Calculated properties

Task: estimate the DFT-r2SCAN result for ruthenium ditelluride in Pa-3, cubic.
Answer: E_f -0.39 eV per atom
When it is measured, the formation enthalpy is -179 kJ/mol (pyrite type, 298 K).

Task: estimate the r2SCAN+rVV10 result for NaPTeO5 in P-1.
Answer: density 4.24 g/cm3, ΔE vs. competing phases -38 meV per atom and cohesive energy 4.66 eV per atom

Q: What does linear response in r2SCAN give for MnP-type WP in Pnma?
A: The electron-phonon mass enhancement parameter λ at the r2SCAN level is 0.48.
Experimentally, it has an electron–phonon coupling constant of 0.453 (single crystal, by McMillan's formula, McMillan formula).

Q: What does DFT-r2SCAN give for the (01-11) surface of Ti3Nb2C3N2 in P-3m1?
A: The electron work function is 3.18 eV.

Task: estimate the r2SCAN+rVV10 result for O8PbSn3 in Immm, orthorhombic.
Answer: shear modulus 83 GPa and Young's modulus E 218 GPa

Task: estimate the DFT-PBEsol result for lithium vanadium disulfide in R3m, rhombohedral.
Answer: V/N 14.0 Å³/atom
As measured, LiVS2 (P-3m1) has a volume of 15.19 Å³/atom (diffraction).

Task: estimate the DFT (LDA) result for Pd9S8 in Fm-3m.
Answer: density 6.76 g/cm3, ΔE vs. competing phases 258 meV per atom and N(EF) 1.09 per eV per atom

Task: estimate the DFT-HSE06 result for CCa2 in Fm-3m, cubic.
Answer: E_f 0.38 eV per atom

Q: What does r2SCANh give for Sm4Si2O7Se3 in I41/amd?
A: The density is 6.54 g/cm3 and the ΔE vs. competing phases is 0 meV per atom.

Task: estimate the r2SCAN+D4 result for HfI in P4/nmm, tetragonal.
Answer: V/N 27.9 Å³/atom

Task: estimate the DFT-r2SCAN result for AlO3Ti in R32, rhombohedral.
Answer: net magnetic moment μ 0.20 μ_B/atom

Task: estimate the r2SCAN+U result for Ni3Pt3Rh4Ir2O18 in Pbam.
Answer: maximum on-site magnetic moment 1.67 Bohr magnetons, Js 0.07 T, spin polarization ratio at the Fermi energy (absolute value) 16 % and energy gain of the FM state over the most stable alternative spin configuration 19 meV per magnetic atom

Task: estimate the DFT-r2SCAN result for a (110)-oriented surface of InRh2Sc in Fm-3m, cubic.
Answer: surface energy γ 1.67 J/m^2

Q: What does r2SCAN, static, by perturbation theory give for CsBeBr3 in R3m?
A: The directional maximum of static d_SHG for like polarizations is 1.19 pm/V and the static powder SHG coefficient is 0.80 pm/V.

Q: What does r2SCAN+rVV10 give for the (311) surface of In3O4 in Fd-3m?
A: The surface energy γ is 0.74 J/m^2.

Q: What does DFT-r2SCAN give for Co2Ti13 in P-1, triclinic?
A: The intermediate-to-maximum principal plasma frequency ratio is 0.91, the solar absorptance of a flat surface is 39 %, the luminous transmittance in daylight (200 nm film) is 0.00 %, the localised surface plasmon Q factor (−ε1/ε2) for 555 nm light is 0.07, the reflectivity R(λ = 555 nm) is 57 % and the polarization contrast in reflectance at 555 nm is 5 points.